Simulation summary

compound  space group  functional  cell volume per atom [Å3/atom]  experiment
IrSrAs  P2_13  r²SCAN  23  -
Ir3Ru2Sb5Te5  Pc  r2SCAN+rVV10  23  -
ilmenite AgSbO3  R-3  r²SCAN  14  AgSbO3 (Fd-3m): volume = 13.44 Å³/atom (298 K, diffraction)
CuLi2Cs3Te3  Cmme  r2SCAN+rVV10  35  -
YCa3O4  P4/mmm  r²SCAN  14  -
Zr8Hf7BiO32  P-42m  r²SCAN  11  -
InHg2LiTe4  I-42m  r2SCAN+rVV10  34  -
Ca8As2S5  Cmc2_1  r²SCAN  25  -
Cu4Si  I4/m  r²SCAN  12  -
Al17Ir19Si25  Imm2  r²SCAN  15  -
PbAlNb6  Pmma  r²SCAN  19  -
Cs5SbO5  Pna2_1  r²SCAN  27  -
barium stannate (BaSnO3)  P6_3/mmc  r²SCAN  15  BaSnO3 (Pm-3m): volume = 13.87 Å³/atom (diffraction)
GeSi7  P6_3mc  r²SCAN  20  -
MnBa4O6  I4/mmm  r²SCAN  17  -
MnAs2O4  C2  r2SCAN+U  16  -